Calculated properties

HISS gives rhombohedral Al3 Hf2 Zn1 in R-3m a volume of 17 Å³ per atom.
vdW-DF3-opt1 gives calcium-intercalated graphite (CaC6) a volume of 10 Å³ per atom.
DFT (r2SCAN) predicts that monoclinic Al3 Ca3 Co2 Cu1 Sr3 in Cm has a volume of 30 Å³ per atom.
DFT (r2SCAN) gives tetragonal Cl5 O1 Rb2 W1 in I4mm a volume of 27 Å³ per atom.
r2SCAN+rVV10 gives rhombohedral As3 Ga1 In4 Sb2 in R3m (+0.5% (11-20) biaxial strain) a volume of 30 Å³ per atom.
DFT-PBEsol gives rhombohedral Ag1 Ba2 Br6 Na1 in R3 (under 2 GPa) a volume of 29 Å³ per atom.
HISS predicts that monoclinic Ni1 O6 Zn5 in C2/m has a volume of 10 Å³ per atom.
DFT (r2SCAN) predicts that monoclinic Au1 Nb1 Ta3 in Cm has a volume of 18 Å³ per atom.
Experiment gives unstrained WS2 (P63/mmc) a volume of 17.68 Å³/atom (diffraction). r2SCAN+D3(BJ) predicts that tungstenite (tungsten(IV) sulfide) in P6_3/mmc (-2% (0001) biaxial strain) has a volume of 17 Å³ per atom.
HSEsol predicts that monoclinic C1 Mo1 V1 in P2/m has a volume of 11 Å³ per atom.
AM05 predicts that tetragonal Cl5 Cs2 I1 Sn1 in I4mm has a volume of 35 Å³ per atom.
optB88-vdW gives tetragonal Al3 Au1 Pd2 in P4/mmm a volume of 15 Å³ per atom.
In the lab, CsPbI3 (Pnma) shows a volume of 47.46 Å³/atom (295 K, diffraction). SCAN+rVV10 predicts that CsPbI3 in R-3c has a volume of 48 Å³ per atom.
In the lab, InNbO4 (P2/c) shows a volume of 11.96 Å³/atom (diffraction). DFT (r2SCAN) predicts that tetragonal InNbO4 (indium orthoniobate) in I-4m2 has a volume of 14 Å³ per atom.
DFT-PBEsol predicts that tetragonal Al6 Hf1 V1 in P4/mmm has a volume of 16 Å³ per atom.
DFT (r2SCAN) gives orthorhombic Pb1 Sr3 Te4 in Pmmm a volume of 37 Å³ per atom.
rVV10 predicts that Sn4S2TeSe in Pm has a volume of 29 Å³ per atom.
HSE06+D3(BJ) gives triclinic CH2N4 in P1 (under 4 GPa) a volume of 9 Å³ per atom.
PET-OMAD-S (machine-learned potential) predicts that rhombohedral Ga1 In3 Lu1 N5 in R3m has a volume of 15 Å³ per atom.
DFT (r2SCAN) gives tetragonal Al1 As1 B2 P2 in I-4m2 a volume of 15 Å³ per atom.
r2SCAN+SOC predicts that trigonal F6 Na1 Pt1 Rb1 in P312 has a volume of 18 Å³ per atom.
DFT (r2SCAN) gives Au4PdSn3 in Pmm2 a volume of 22 Å³ per atom.
GFN1-xTB (tight binding) predicts that rhombohedral As1 Ga7 P6 in R3m has a volume of 23 Å³ per atom.
Experiment gives ZrB2 (P6/mmm) a volume of 10.18 Å³/atom (diffraction). GAM predicts that AlB2-type zirconium boride has a volume of 10 Å³ per atom.